Computed values

Formula; Symmetry; Method; Mean atomic volume [Å3/atom]; experiment
Sb2Te3; P-3m1; CHGNet 0.3.0+D3(BJ) (machine-learned potential); 31.5; Sb2Te3 (R-3m): volume = 31.24 Å³/atom (diffraction)
Ni3Zn; I4/mmm; SevenNet-l3i5 (machine-learned potential); 11.4; -